Simulation summary

Calculations on Zr3AuH2 in P4_2/mmc, tetragonal with r2SCAN yield a cell volume per atom of 15.0 Å3/atom.

Calculations on HfBeB in Pmmm with r2SCAN yield a cell volume per atom of 11.3 Å3/atom.

With r2SCAN+rVV10, we obtain for ZrI2Cl in Cmcm, orthorhombic a cell volume per atom of 34.7 Å3/atom.

Calculations on GaTeBr3Cl4 in P2_13, cubic with r2SCAN+D4 yield a cell volume per atom of 34.3 Å3/atom.

In experiments on La3HfBi5 (P63/mcm), the volume is 29.77 Å³/atom (293 K, diffraction). Calculations on La3HfBi5 in P63/mcm with r2SCAN+rVV10 yield a cell volume per atom of 30.1 Å3/atom.

With vdW-DF3-opt2, we obtain for Tl5O2 in R3m, rhombohedral a cell volume per atom of 23.9 Å3/atom.

With PBEsol, we obtain for KTi2N3 in P-3m1, trigonal a cell volume per atom of 11.5 Å3/atom.

Calculations on Zr4CN3 in P4/mmm, tetragonal with r2SCAN yield a cell volume per atom of 12.3 Å3/atom.

With r2SCAN, we obtain for NaAsF6 in Cm, monoclinic a cell volume per atom of 15.7 Å3/atom.

Calculations on K2Lu3O(PO4)3 in P6_3/m, hexagonal with r2SCAN yield a cell volume per atom of 12.5 Å3/atom.

Experiment gives YIr (Pm-3m) a volume of 19.65 Å³/atom (diffraction). Calculations on CsCl-type YIr with r2SCAN yield a cell volume per atom of 19.9 Å3/atom.

Calculations on La3Pt in Cmcm, orthorhombic with r2SCAN yield a cell volume per atom of 31.8 Å3/atom.